C2H7B7P2ICl (P21/c): calculated and measured properties

### Volume
| source | value | notes |
|---|---|---|
| measured | 13.39 Å³/atom | 150 K, diffraction |
| DFT (r2SCAN) | 14.42 Å³/atom | calculated |
| r2SCAN+rVV10 | 13.02 Å³/atom | calculated |